Formula; Symmetry; System; Theory; Remark; Result; lab value
hexagonal WSi2; P6222; -; DFT (PBEsol); -; ΔE relative to the MoSi2-type structure 67.57 meV per atom; -
ordered Mg0.5Hg0.5F2; Cmmm; -; DFT-LDA; doubtful; lowest zone-center optical phonon frequency (negative if imaginary) -33.84 cm⁻¹; -
CuBr-IV; P4/nmm; +0.75% (001) biaxial strain; PBE+D3(BJ); doubtful: the cell may not be fully relaxed; εs 11.4; unstrained CuBr (F-43m): static permittivity = 6.2 (single crystal, 80 K, oscillator strengths from polariton Raman scattering)
Ti4FeIr2Cu; R-3m; -; DFT (PBEsol); -; net magnetic moment μ 0.06 μB per atom; -
CdS; P63/mmc; -; PET-OMAD-S (machine-learned potential); -; V/N 20.0 Å³ per atom; CdS (F-43m): volume = 24.81 Å³/atom (diffraction)
CdSnSb2; P3m1; -; SevenNet-0 (machine-learned potential); -; V/N 36.7 Å³ per atom; -
Ta2Ni; I4/mcm; fixed Zr2Ni cell; DFT (PBEsol); -; "mean NN distance 2.681 angstrom; mean bond length between the Ta site and its 15 nearest neighbours 3.118 angstrom"; -
TlIn3N4; P3m1; -; GFN1-xTB (tight binding); -; "shear modulus (VRH average) 25.90 GPa; E_Hill 69.43 GPa; stiffness matrix element C11 106.6 GPa; stiffness matrix element C12 54.41 GPa; stiffness matrix element C13 51.15 GPa; stiffness matrix element C33 127.0 GPa"; -
Y2AsPSe8; I-4m2; -; SevenNet-l3i5 (machine-learned potential); -; V/N 29.8 Å³ per atom; -
ordered CoSi0.5Ge0.5; Pmc21; uniaxial [100] strain of -0.8%; DFT (PBE); -; calculated band gap 0.00 eV; -
ordered Sn0.5Si0.5O2; Pmn21; -; vdW-DF-C09; -; V/N 10.1 Å³ per atom; -
Hf3Mo3C2N4; P3m1; -; DFT-LDA; -; V/N 10.8 Å³ per atom; -